Nd2Zn5Pb (Cmcm): theory against experiment

Volume
- calculated, r²SCAN: 20.92 Å³/atom
- measured: 21.12 Å³/atom (200 K, diffraction)